Calculated properties

compound & symmetry & system & method & remark & net moment [μB per atom] & measured \\
\hline
Pt₅Ni₂ & I4/mmm & uniaxial strain ε = +0.5% along [110] & HSE06 & doubtful: the cells may be in different spin or electronic states, so their differences needn't come from the stated change & 0.6 & - \\
Sc₂MnCdC & P4/mmm & - & GAM & - & 0.0 & - \\
rhombohedral La₂MnNiO₆ & - & - & r2SCAN & - & 0.5 & La2MnNiO6 (cation-ordered double perovskite, P21/c): saturation moment per atom 0.45 μB (powder, 5 K, magnetometry) \\
Co₂IrMoO₈ & C2/m & - & r2SCAN & - & 0.2 & - \\
VInF₃ & Pm3̄m & - & LDA & - & 0.0 & - \\
Fe₈Pt₆CoPd & P1̄ & P = 5 GPa & r2SCAN & - & 1.9 & - \\
ZrV₃Se₈ & R3̄m & - & r²SCAN+rVV10 & - & 0.3 & - \\
KTiTe2 & R3m & - & PBEsol & - & 0.2 & - \\